Calculated properties

compound, symmetry, system, functional, remark, result, measured
ScCoIr2B2, Cccm, "ε_biax = +2% in the (010) plane, all other strains zero", DFT-HSE06, doubtful: the differences between the cells may be largely numerical noise or rounding, density of states within about 0.4 eV of the Fermi level 0.247 states/eV per atom, -
Ti3V3C2N4, P3m1, -, WC, -, density of states within about 0.4 eV of the Fermi level 0.481 states/eV per atom, -
GdIr2Si2, I4/mmm, biaxially strained by -1% in the (001) plane, MGGAC, -, density of states within about 0.4 eV of the Fermi level 0.293 states/eV per atom; largest spin moment on one atom 6.896 μB, -
ScVF6, Fm-3m, -, DFT-r2SCAN, "doubtful: the run may have ended in a false, metastable or unconverged electronic or spin state", density of states within about 0.4 eV of the Fermi level 0.499 states/eV per atom; highest zone-centre vibration of the computed cell 583.0 cm⁻¹, -
MnGa4, Im-3m, -, DFT-PBEsol, -, density of states within about 0.4 eV of the Fermi level 0.413 states/eV per atom; largest spin moment on one atom 1.043 μB, "ordered moment 0.8 μB (cubic PtHg4 type, for Mn, 1.5 K, neutron powder diffraction)"
hcp Al, P6_3/mmc, -, WC, -, density of states within about 0.4 eV of the Fermi level 0.420 states/eV per atom, -
TaVPt2, P4/mmm, -, DFT-r2SCAN, -, density of states within about 0.4 eV of the Fermi level 0.672 states/eV per atom; highest zone-centre vibration of the computed cell 251.8 cm⁻¹; energy of mixing from VPt and TaPt in the P4/mmm structure -11.85 meV/atom, -
Sr4NiPtZn2N2, I4/mmm, -, DFT-HSE06, -, density of states within about 0.4 eV of the Fermi level 0.565 states/eV per atom; shear modulus (Hill average) 27.92 GPa; Young's modulus (Hill average) 72.45 GPa; highest zone-centre vibration of the computed cell 798.9 cm⁻¹; energy of mixing from Sr2NiZnN and Sr2PtZnN in the P4/mmm structure -7.982 meV/atom; Poisson's ratio (Hill average) 0.297, -
SrCu2O3, Pmmn, uniaxial strain ∥ [001]: -1%, DFT-HSE06, -, "density of states within about 0.4 eV of the Fermi level 0.232 states/eV per atom; energy relative to the unstrained cell 0.460 meV/atom; uniaxial stress, positive in tension -1.055 GPa", -
cubic spinel MgV2O4, -, biaxially strained by +3% in the (001) plane, r2SCAN-L, not the ground state, density of states within about 0.4 eV of the Fermi level 0.451 states/eV per atom; spin polarisation near the Fermi level 97.82 %; largest spin moment on one atom 1.833 μB, "MgV2O4 (Fd-3m): ordered moment 0.47 μB (for V, the component along c, at a low temperature, by neutron diffraction, on a single crystal)"
L12 Cu3Al, Pm-3m, -, BEEF-vdW, -, density of states within about 0.4 eV of the Fermi level 0.305 states/eV per atom, -
Mn3Fe5, R32, -, optB88-vdW, -, density of states within about 0.4 eV of the Fermi level 1.808 states/eV per atom; spin polarisation near the Fermi level 11.74 %; largest spin moment on one atom 2.549 μB, -
V3Cr, Fm-3m, -, LDA (VWN), -, density of states within about 0.4 eV of the Fermi level 1.398 states/eV per atom, -
SrGaSi, P-6m2, -, r2SCAN+rVV10, -, density of states within about 0.4 eV of the Fermi level 0.330 states/eV per atom, -
Ba4Mg2PtAuSn4, Imm2, -, r2SCAN+SOC, -, density of states within about 0.4 eV of the Fermi level 0.664 states/eV per atom, -
α-Zr, P63/mmc, -, rev-vdW-DF2, -, density of states within about 0.4 eV of the Fermi level 1.192 states/eV per atom, -